Simulation summary

| compound | space group | functional | result | experiment |
|---|---|---|---|---|
| BiRhS | P213 | HSE06+D3 | theoretical minimum direct band gap 1.37 eV; D_calc 10.30 g/cm^3; decomposition energy (negative if stable) -96 meV/atom | density 9.88 g/cm³ (pyrite-type derivative, 298 K, X-ray density) |
| tetragonal AgGaSnS4 | I-4 | HSE06 hybrid DFT | theoretical minimum direct band gap 2.59 eV | - |
| Na2O2 | P-62m | r²SCAN0 | theoretical minimum direct band gap 5.68 eV; D_calc 2.73 g/cm^3; decomposition energy (negative if stable) -85 meV/atom | density 2.6 g/cm³ (hexagonal) |
| trigonal In2Ga4O9 | P-3c1 | HSE06 hybrid DFT | theoretical minimum direct band gap 3.85 eV | - |
| orthorhombic lithium magnesium germanate (Li2MgGeO4) | Pmn2_1 | HSE06 hybrid DFT | theoretical minimum direct band gap 5.85 eV | band gap 5.47 eV (orthorhombic Pmn2_1, powder, 300 K, diffuse reflectance spectroscopy) |
| monoclinic CsTeSe3 | P2_1/c | HSE06 hybrid DFT | theoretical minimum direct band gap 1.62 eV | - |
| orthorhombic Ba2HgSe3 | Pnma | HSE06 hybrid DFT | theoretical minimum direct band gap 1.83 eV; theoretical band gap including spin-orbit coupling 1.71 eV | - |
| triclinic Bi4Ta2O11 | P-1 | r²SCANh | theoretical minimum direct band gap 4.09 eV; theoretical band gap including spin-orbit coupling 3.67 eV; D_calc 9.26 g/cm^3; decomposition energy (negative if stable) 0 meV/atom | Bi4Ta2O11 (phase not stated): density 9.306 g/cm³ (from XRD lattice parameters) |